Calculated properties

- Cu3BSe3 (R3): r2SCAN formation energy 0.0 eV atom⁻¹
- Cl₁₈K₂MnNb₆ (No. 148): r²SCAN+U formation energy -1.7 eV atom⁻¹
- Be₃Cl₂O₈S₂ (No. 20): HSE06 formation energy -1.8 eV atom⁻¹
- lanthanum bromide (No. 148): r²SCAN+D4 formation energy -2.2 eV atom⁻¹ [measured: LaBr3 (P63/m): formation enthalpy -907.2 kJ/mol]
- LaZn₂ (No. 74): PBE formation energy -0.4 eV atom⁻¹ [measured: formation enthalpy -101.1 kJ/mol (powder, 298 K, solution calorimetry in liquid tin)]
- cesium lead chloride (No. 11): r²SCAN+rVV10 formation energy -1.8 eV atom⁻¹
- CsCuF₃ (No. 140): r2SCAN formation energy -2.4 eV atom⁻¹
- Al₅Ce₄Ni₁₅ (No. 38): r2SCAN formation energy -0.5 eV atom⁻¹